Simulation summary

Ba$_2$FeLaO$_6$ (space group Fm-3m, #225); SevenNet-0 (machine-learned potential) (remark: not the ground state); cell volume per atom 15.4 Å³ per atom
Cu$_2$Sc$_3$Zr (space group P4/mmm, #123), +1.2% equibiaxial strain in (001); DFT-HSE06; density of states within about 0.2 eV of the Fermi energy 0.764 states/eV per atom; strain energy 2.753 meV/atom; mean in-plane stress σ$_∥$ (positive = tensile) 1.712 GPa
Al$_3$Co$_2$Cu (space group Cmmm, #65); mBEEF; formation energy -0.54 eV atom⁻¹
Ga$_2$GeHf$_8$Si (space group P422, #89); TPSS; density of states within about 0.4 eV of the Fermi energy 0.786 states/eV per atom
InNi$_3$Sn$_2$ (space group P6/mmm, #191); DFT-HSE06; cell volume per atom 16.9 Å³ per atom
AlN$_2$Sc (space group P2/m, #10); DFT-PBEsol; wavenumber of the lowest-lying optical phonon at the Brillouin zone centre (negative if imaginary) 169.9 cm-1; orientation-averaged phonon thermal conductivity at room temperature 13.43 W/m·K; average κ$_L$ at room temperature (isotopically pure) 13.44 W/m·K
CaRhP (space group P63/mmc); PBEsol+DMFT; max. long-lived d moment (PM state) 0.062 μB; largest instantaneous d-shell moment m$_{inst}$ 1.114 μB; quasiparticle mass renormalisation 1.069
Cl$_6$W (space group R-3, #148), pressure: 2 GPa; HSE06+D3; lattice constant a 5.953 angstrom; c lattice constant 16.34 angstrom; density 3.940 g/cm3; mean NN distance 2.272 angstrom; shortest Cl–X distance (X in the first shell) 2.272 angstrom; longest Cl–neighbour distance in the first coordination sphere 2.272 angstrom [lab value: Cl6W (rhombohedral, R-3) at ambient pressure: density 3.52 g/cm³ (298 K); Cl6W (α, R-3) at ambient pressure: a = 6.088, c = 16.68 Å]
TiSnSe4 (space group C2/m), +1.2% biaxial strain in the (100) plane; HSEsol+SOC; calculated electronic band gap 0.00 eV
Ga$_2$S$_3$ (space group Imm2, #44), -0.5% equibiaxial strain in (001); DFT (LDA); cell volume per atom 20.5 Å³ per atom [lab value: unstrained Ga2S3 (Cc): volume 21.34 Å³/atom (294 K, diffraction)]
HfCu4Zn (space group F-43m); DFT-PBEsol; wavenumber of the lowest-lying optical phonon at the Brillouin zone centre (negative if imaginary) 97.08 cm-1
CuMnZn$_6$ (space group P4/mmm, #123); DFT-PBEsol (remark: doubtful: it relaxed to a cell whose proportions differ from the given one's by over 8%); cell volume per atom 13.1 Å³ per atom
AgAl$_2$Cu (space group Pmmm, #47); DFT (LDA); cell volume per atom 14.2 Å³ per atom
Cs$_4$GaI$_5$ (space group I4, #79); DFT-HSE06 (remark: doubtful); harmonic average of the effective mass of holes over crystal directions 3.035 m_e
alpha-YSF (space group P4/nmm); GAM; cell volume per atom 16.7 Å³ per atom [lab value: YSF (P63/mmc): volume 19.88 Å³/atom (diffraction)]
AgAu$_2$Ni$_2$Sn (space group Imm2, #44); r²SCAN+rVV10; density of states within about 0.4 eV of the Fermi energy 0.711 states/eV per atom
Rb2TiCl4Br2 (space group I4/mmm), +1.6% biaxial strain in the (001) plane; DFT-PBEsol; wavenumber of the lowest-lying optical phonon at the Brillouin zone centre (negative if imaginary) 19.55 cm-1
HgMgSb$_4$Si$_2$ (space group I-4, #82); WC; cell volume per atom 30.3 Å³ per atom
CsK2Sb (space group Fm-3m), -1% biaxial strain in the (001) plane; DFT-r2SCAN; cell volume per atom 39.9 Å³ per atom
HfO$_2$ (space group P4$_2$/nmc, #137), +1.5% equibiaxial strain in (110); B1WC; calculated electronic band gap 6.11 eV [lab value: unstrained HfO2 (amorphous): band gap 5.7 eV (electron energy loss spectroscopy)]
Al$_2$ScSn (space group P4/mmm, #123); SOGGA (remark: doubtful); mean Fermi velocity ⟨v$_F$⟩ 5.945 10⁵ m/s
Ga2Al3Sb3As2 (space group Imm2); DFT-PBEsol; wavenumber of the lowest-lying optical phonon at the Brillouin zone centre (negative if imaginary) 50.54 cm-1
In4Au4BiSb3 (space group P-43m); r²SCAN-L; cell volume per atom 26.2 Å³ per atom
AlAu$_3$ (space group R-3m, #166); HSE12s; cell volume per atom 17.2 Å³ per atom
C15 HfNi$_2$ (space group Fd-3m, #227); DFT-PBEsol; conduction-electron mean free path at room temperature 2.758 nm
NaSe (space group Cmce, #64); DFT-r2SCAN (remark: doubtful: it relaxed to a cell whose proportions differ from the given one's by over 8%); wavenumber of the lowest-lying optical phonon at the Brillouin zone centre (negative if imaginary) 42.95 cm-1; mean high-frequency relative permittivity 4.894; polarization-averaged long-wavelength refractive index 2.212
Os$_3$Ta (space group Pm-3m, #221); DFT-PBEsol; density of states within about 0.2 eV of the Fermi energy 1.000 states/eV per atom; mean Fermi velocity ⟨v$_F$⟩ 4.887 10⁵ m/s; direction-averaged ω$_p$ 7.879 eV; orientation-averaged ρλ product 5.195 10⁻¹⁶ Ω m²
Al$_2$PSb (space group P3m1, #156), (0001)-plane biaxial strain: +3%, cell clamped out of plane; SCAN0; calculated minimum vertical band gap 1.609 eV; strain energy 22.96 meV/atom; mean in-plane stress σ$_∥$ (positive = tensile) 4.757 GPa
Al$_3$Cu$_3$S$_5$Se (space group P31m, #157); DFT (LDA); calculated electronic band gap 0.00 eV
AlRh$_2$W (space group I4/mmm, #139); DFT-PBEsol; wavenumber of the lowest-lying optical phonon at the Brillouin zone centre (negative if imaginary) 108.2 cm-1
GeO$_8$Zr$_3$ (space group I-42m, #121), strained +1.5% in shear between [001] and [110]; AM05; calculated electronic band gap 4.05 eV
In4NP2Bi (space group P3m1); DFT-r2SCAN (remark: doubtful); density of states within about 0.2 eV of the Fermi energy 0.155 states/eV per atom